Calculated properties

MoTiSSe₃ (No. 156), under an applied pressure of 3 GPa
functional: rev-vdW-DF2
calculated bandgap: 0.00 eV

La₂CoTiS₆ (lanthanum cobalt titanium sulfide) (No. 123)
functional: WC
remark: doubtful
DOS within ~0.2 eV of EF: 0.240 states/eV per atom

NbW₃Si₈ (niobium tungsten silicide) (No. 65), +2% strain along the [010] axis, no transverse cell relaxation
functional: MACE-MPA-0 (machine-learned potential)
strain energy: 10.30 meV per atom
uniaxial stress σ (positive in tension): 11.67 GPa

Mn₃Fe₃GaGe (manganese iron gallium germanide) (No. 99)
functional: MACE-MPA-0 (machine-learned potential)
arithmetic mean of the Voigt and Reuss shear moduli: 52.79 GPa
E_Hill: 136.3 GPa
elastic stiffness constant C11: 136.2 GPa
elastic stiffness constant C12: 82.02 GPa
elastic stiffness constant C13: 101.2 GPa
elastic stiffness constant C33: 140.7 GPa

MnCoNi2 (R3m)
functional: PBEsol
formation enthalpy: 0.07 eV atom⁻¹

Al₈AsPSb₆ (No. 38), sheared by +3.6% between the [001] and [100] axes
functional: PBEsol
strain energy: 4.379 meV per atom
shear component of the stress tensor: 1.433 GPa

PbBiGaTe₄ (lead bismuth gallium telluride) (No. 119)
functional: r2SCAN
remark: doubtful
DOS within ~0.2 eV of EF: 0.277 states/eV per atom

Pb₄SSeTe₂ (No. 12)
functional: GFN1-xTB (tight binding)
volume: 27.1 Å³ per atom

intermetallic MgCu₂ (No. 227)
functional: PET-OMat-S (machine-learned potential)
lowest Γ-point phonon frequency excluding acoustic modes (imaginary reported as negative): 100.8 cm-1

NaLaCrO4 (P4/nmm)
functional: PBE+U
net magnetization: 0.29 μB per atom

Ga₂In₃N₄As (No. 44)
functional: LDA
formation enthalpy: -0.37 eV atom⁻¹

HfTi3N4 (Pm-3m)
functional: PBEsol
DOS within ~0.2 eV of EF: 0.409 states/eV per atom

berlinite (AlPO4) (P3121), at 15 GPa
functional: PBEsol
volume: 10.0 Å³ per atom
lab value: AlPO4 (P3121) at ambient pressure: volume = 12.89 Å³/atom (diffraction)

Ag₂SnPbI₆ (silver tin lead iodide) (No. 83)
functional: PBE
volume: 43.7 Å³ per atom

intermetallic Ni₄AgCuSn₂ (No. 166)
functional: revPBE
DOS within ~0.2 eV of EF: 0.607 states/eV per atom

ordered Sn₂.₅Ge₀.₅C₂ (No. 160)
functional: r2SCAN
calculated bandgap: 0.00 eV

CoNi2Cu2 (R3m), -1% biaxial strain in the (0001) plane
functional: MACE-MPA-0 (machine-learned potential)
strain energy: 2.728 meV per atom
direction-averaged in-plane stress σip (positive for tension): -3.981 GPa

InGaAlAs₃ (indium gallium aluminum arsenide) (No. 8)
functional: SevenNet-0 (machine-learned potential)
formation enthalpy: -0.36 eV atom⁻¹

CdZn₂O₃ (cadmium zinc oxide) (No. 156)
functional: HSE06+D3(BJ)
calculated bandgap: 1.52 eV

In₃GaSe₃S (No. 156)
functional: PBE+D2
electron effective mass m*: 0.09 m_0

TiMoN2 (Cc), -0.75% biaxial strain in the (100) plane
functional: PBEsol
DOS within ~0.4 eV of EF: 0.400 states/eV per atom
strain energy: 2.483 meV per atom
direction-averaged in-plane stress σip (positive for tension): -4.926 GPa

GaB₅As₆ (No. 25), under uniaxial strain of -2% in the [001] direction
functional: MACE-MPA-0 (machine-learned potential)
strain energy: 2.237 meV per atom
uniaxial stress σ (positive in tension): -2.332 GPa

TaSbS₅ (No. 107)
functional: MACE-MPA-0 (machine-learned potential)
volume: 35.5 Å³ per atom

RuVO₄ (ruthenium vanadium oxide) (No. 65), in the unit cell of RuNbO₄
functional: PBEsol
remark: doubtful: the run may have ended in a false, metastable or unconverged electronic or spin state
net magnetization: 0.00 μB per atom

CsGeI3 (P4/mbm)
functional: LDA
remark: doubtful: differences from other cells or methods may come from unequal k-meshes, smearings or other settings
volume: 39.0 Å³ per atom
lab value: CsGeI3 (R3m): volume = 42.79 Å³/atom (293 K, diffraction)

SiGe₂N₄ (No. 122)
functional: PBEsol
lowest Γ-point phonon frequency excluding acoustic modes (imaginary reported as negative): 168.5 cm-1
relative permittivity εr (electronic contribution, averaged over directions): 5.361
zero-frequency electronic refractive index (directional average): 2.315
extraordinary minus ordinary refractive index: -0.007

GeSiO4 (Cmmm), +1.5% shear strain between [001] and [010]
functional: GW (G₀W₀@PBE)
calculated lowest direct bandgap: 5.046 eV

ordered Al₀.₇₅In₀.₂₅N (No. 8), under uniaxial strain of -0.75% in the [010] direction
functional: mBJ
electron effective mass m*: 0.30 m_0

ordered Sc₀.₂₅Al₀.₇₅N (No. 221)
functional: PW91
static εr: 39.0
lab value: Sc0.25Al0.75N (wurtzite, P63mc): static permittivity = 12.5 (film, along c, impedance spectroscopy)

GeSi₂N₄ (No. 6), under uniaxial strain of +1% in the [010] direction
functional: LDA
calculated bandgap: 3.67 eV

CdHg₄STe₄ (No. 44)
functional: Stillinger-Weber (force field)
arithmetic mean of the Voigt and Reuss shear moduli: 16.78 GPa
E_Hill: 44.83 GPa

CdI2-type vanadium ditelluride, in the unit cell of PtTe₂
functional: LDA
DOS within ~0.2 eV of EF: 1.353 states/eV per atom
electron spin polarization in an energy window around EF: 69.74 %
largest atomic spin magnetic moment: 1.480 μ_B